First-principles data

DFT-r2SCAN gives Sn2Al3NiLa3 in P-62m a lanthanum 5d occupation number per atom of 2.3, an occupied La 5d band centre relative to EF of -2.13 eV, a lanthanum 4f occupation number per atom of 0.2, an occupied La 4f band centre relative to EF of -1.57 eV, a nickel 3d occupation number per atom of 8.8 and an occupied Ni 3d band centre relative to EF of -1.95 eV.

r2SCAN+rVV10 gives α-BiI a theoretical band gap of 0.9 eV. In the lab, BiI (C2/m) shows a band gap of 0.17 eV (roughly, a direct gap, at 80 K, by angle-resolved photoemission, on a single crystal).

DFT-r2SCAN predicts that BiAu2P2 in Cmcm has a cell volume per atom of 21 A^3/atom.

r2SCAN+U predicts that Cr2Mg2O7 in P-1 has a linear pressure coefficient of Eg of -8.7 meV/GPa, a theoretical dE_g/d ln V of 0.78 eV, a theoretical slope of the minimum direct gap vs. ln(V/V0) of 0.83 eV, a logarithmic volume derivative of the magnetic moment of 0.02 and a K of 90.4 GPa.